DFT results

formula	symmetry	system	theory	remark	result	lab value
Ti₂TaNbSi₂Ge₂	Pmm2	-1% (010) biaxial strain	PBE	-	maximum first-shell bond length around titanium 3.068 Å; strain perpendicular to the (010) plane 0.718 %	-
SiS₂	P2₁/c	+1.5% (100) biaxial strain	PBE+D3(BJ)	-	a-axis lattice constant 6.129 Å; unit-cell parameter b 7.826 Å; cell parameter along the c axis 5.912 Å; density 2.228 g cm⁻³; average nearest-neighbor distance 2.141 Å; shortest S–neighbor distance in the first coordination shell 2.139 Å	unstrained SiS2 (orthorhombic, Ibam): density 2.02 g/cm³
BaCaZr₂O₆	Pmm2	-	PW91	doubtful: it includes the strain energy of another functional's geometry	heat of formation -3.31 eV per atom	-
Sn2SiGe3	P3m1	+1.5% biaxial strain in the (0001) plane, other dimensions held	r2SCAN	-	E_strained − E_unstrained 5.136 meV/atom; average in-plane stress (tensile positive) 2.205 GPa	-
CoPt₂PdSi₄	Pm	-	LDA	doubtful: it includes the strain energy of another functional's geometry	heat of formation -0.69 eV per atom	-
PbSrFeBiO₆	F4̄3m	-	PBE	not the ground state	largest single-site spin moment (m_max) 2.441 μ_B	-
wolframite-type ZnWO₄	-	+1% (001) biaxial strain	HSE06@PBE	-	calculated minimum direct energy gap 4.701 eV	-
GaAl₂N₃	Cm	Cm configuration, 50% heteroatomic pairs	PET-MAD-S 1.6 (machine-learned potential)	-	V/N 10.7 Å^3/atom	-
Cu₂WS₄	-	2D slab, under an in-plane biaxial strain of +2%	PBEsol	without LO-TO splitting	highest optical phonon frequency at Γ 454 cm⁻¹	-
Cu₂CdSiO₄	P3̄m1	constrained to the Cu₂ZnSiO₄ lattice	PBE	-	average DOS within approximately ±0.2 eV of the Fermi level 0.380 states/eV per atom	-
SnReSe₄	P3̄m1	under 0.5 GPa	rev-vdW-DF2	-	a-axis lattice constant 3.692 Å; cell parameter along the c axis 11.65 Å; density 7.497 g cm⁻³; average nearest-neighbor distance 2.630 Å; shortest Sn–neighbor distance in the first coordination shell 2.699 Å; maximum first-shell bond length around tin 2.699 Å	-
Zr5Bi3P	P63/mcm	-	MACE-MPA-0 (machine-learned potential)	-	elastic stiffness c44 69.74 GPa; Hill-averaged Poisson ratio 0.241; polycrystalline longitudinal sound velocity 4.537 km s⁻¹; transverse sound velocity vt of the polycrystalline aggregate 2.649 km s⁻¹; Debye temperature (elastic) 311.8 K	-
SrCaHf2O6	Fm-3m	-	PBEsol	-	effective mass of electrons 0.48 m_0	-
ZrTiN₂	P4/mmm	-	SevenNet-0 (machine-learned potential)	-	bulk modulus B0 270 GPa	-
RuMoP	P6̄2m	-	optB88-vdW	-	D(EF) 0.774 states/eV per atom	-
PbS	Fm3̄m	constrained to the PbSe lattice	PBE	-	isotropic shear modulus μ (Hill approximation) 24.69 GPa; Young's modulus E in the Hill approximation 59.44 GPa; elastic stiffness c11 75.63 GPa; elastic stiffness c12 12.32 GPa; elastic stiffness c44 20.89 GPa	unstrained PbS (Fm-3m): shear modulus 34.3 GPa (treated as isotropic solid), Young's modulus 70.2 GPa (300 K, from measured sound speeds, ultrasonic pulse-echo), C12 29.8 GPa (300 K), C44 23 GPa (300 K); unstrained PbS (galena, Fm-3m): C11 127 GPa (single crystal, 298 K)
layered LiTiO₂	R3̄m	uniaxial strain ∥ [11̄00]: +0.8%	PET-MAD-S 1.6 (machine-learned potential)	-	V/N 9.0 Å^3/atom	-
ZnO	F-43m	-	WC	-	V/N 11.8 Å^3/atom	ZnO (P63mc): volume 11.80 Å³/atom (diffraction)
SnSiS4	C2	-	PBE+D3	-	effective mass of electrons 0.67 m_0	-
D022 NbPd3	I4/mmm	-1.2% biaxial strain in the (100) plane	r2SCAN	-	cell parameter along the c axis 7.933 Å; density 11.29 g cm⁻³; average nearest-neighbor distance 2.762 Å; shortest Pd–neighbor distance in the first coordination shell 2.761 Å; maximum first-shell bond length around palladium 2.809 Å; strain perpendicular to the (100) plane 1.499 %	unstrained NbPd3 (I4/mmm): a = 3.87, c = 7.96 Å (diffraction)
TiRuO₄	P2₁/c	-	PBEsol	-	a-axis lattice constant 4.846 Å; unit-cell parameter b 4.827 Å; cell parameter along the c axis 4.872 Å; density 6.207 g cm⁻³; average nearest-neighbor distance 1.965 Å; lattice angle β of the conventional cell 91.33 °	-
Zr₃ZnN	Cmcm	-	optB88-vdW	-	average DOS within approximately ±0.2 eV of the Fermi level 0.663 states/eV per atom	-
Mg₃Zn₃SSe₅	Cm	+2.25% (001) biaxial strain	r2SCAN	-	V/N 24.5 Å^3/atom	-
SnIn₂Te₄	-	2D slab	PET-OMat-S (machine-learned potential)	without LO-TO splitting	highest optical phonon frequency at Γ 146 cm⁻¹	-
MgSc₂Ga₂	P4/mbm	-	r2SCAN	-	V/N 19.9 Å^3/atom	volume 20.07 Å³/atom (293 K, diffraction)
LiTaO3	Cmcm	-	RPBE	doubtful: it includes the strain energy of another functional's geometry	heat of formation -2.43 eV per atom	LiTaO3 (rhombohedral, R3c): formation enthalpy -1416 kJ/mol, or -2.935 eV/atom (powder, 298 K, oxide melt solution calorimetry with thermochemical cycle)
SnSiO₄	P2₁	-	SevenNet-l3i5 (machine-learned potential)	-	heat of formation -2.02 eV per atom	-
BP	R-3m	-	PBE+D3(BJ)	-	bulk modulus B0 169 GPa	BP (zinc blende, F-43m): bulk modulus 174 GPa (powder, 300 K, XRD in diamond anvil cell)
Zn2PI	P3m1	-	LDA	-	wavenumber of the lowest-lying optical phonon at the Brillouin zone centre (negative if imaginary) 38.48 cm⁻¹	-
TaNbAsP	Imm2	uniaxial strain ∥ [100]: +1%	PBE	-	a-axis lattice constant 3.409 Å; unit-cell parameter b 3.421 Å; cell parameter along the c axis 11.56 Å; density 9.357 g cm⁻³; average nearest-neighbor distance 2.568 Å; shortest Ta–neighbor distance in the first coordination shell 2.574 Å	-
GaAlN₂	P3m1	-	LDA	-	heat of formation -1.19 eV per atom	-
SrN2	I4/mmm	-	r2SCAN	-	wavenumber of the lowest-lying optical phonon at the Brillouin zone centre (negative if imaginary) 247.7 cm⁻¹	-